First-principles data

crystal; symmetry; case; method; remark; result; measured
InSe; Pnnm; (001) surface, 4.1 Å film; HSE06@PBE; -; electron affinity 3.90 eV; InSe (layered, R3m): electron affinity = 4.45 eV (few layers)
Ba2AgSb; Fm-3m; (110) face, slab thickness = 8.9 Å; PBE; -; electron affinity 2.75 eV; -
Bi3SbSe3Te3; Pm; sheet, layer count 1; PET-OMAD-S+D3(BJ) (machine-learned potential); -; cleavage energy 0.68 J/m²; -
ordered Ge2.5Si0.5N4; F-43m; -; PBEsol; -; "calculated widest gap near the Fermi level 1.908 eV; calculated gap between filled and empty levels 1.908 eV"; -
BiSbSeTe2; C2/m; sheet, layer count 1; LDA; -; ionization potential 5.34 eV; -
tungstenite (tungsten disulfide); P63/mmc; -; LDA; -; volume 17.2 Å³ per atom; volume = 17.68 Å³/atom (diffraction)
1T-hafnium diselenide; -; sheet, 5 ML; r2SCAN; -; ionization potential 5.78 eV; -
R8 Si; R-3; (10-10) surface, 3.4 Å film, hydrogen-capped; HSE06; -; calculated smallest direct gap 3.571 eV; bulk Si (Fd-3m): smallest direct gap = 3.3 eV (approximate direct optical transition threshold)
simple cubic germanium; -; (111) face, slab thickness = 9.2 Å; PBE; -; density of states within about 0.2 eV of the Fermi level 0.694 states/eV per atom; -
MoW3Te8; -; sheet; Stillinger-Weber (force field); doubtful: the cell and its end members may not have kept one structure; energy of mixing from MoTe2 and WTe2 as such sheets 0.001 meV/atom; -
Al3As2Sb; I-4m2; neutral As(Sb) defect, calculated in a cell of 30 atoms; PBEsol; -; "calculated widest gap near the Fermi level 1.179 eV; calculated gap between filled and empty levels 1.179 eV"; -
SrZn2N2; P-3m1; (11-20) surface, 7.1 Å film; PBE+D3; -; electron affinity 3.01 eV; -
Ti3Co2NiSi3; Amm2; -; PBE; -; density of states within about 0.4 eV of the Fermi level 0.758 states/eV per atom; -
AgSrN; P42/mmc; O substituting for N, 1 in 8; LDA; -; calculated gap between filled and empty levels 0.000 eV; -
ordered Zr0.25Ti0.75O2; C222; neutral Vac(O) defect (site 1 of 3), calculated in a cell of 36 atoms; PBEsol; doubtful: the moment doesn't fit the electron count, so bands are partly filled on this k-mesh; "net spin moment of the cell 1.334 μB; largest spin moment on one atom 0.225 μB"; -
Zr2TiSnN4Cl4; Fmm2; Ta(Zr) defect, 1 out of 6; PBE+D3(BJ); -; substitution energy 1.37 eV; -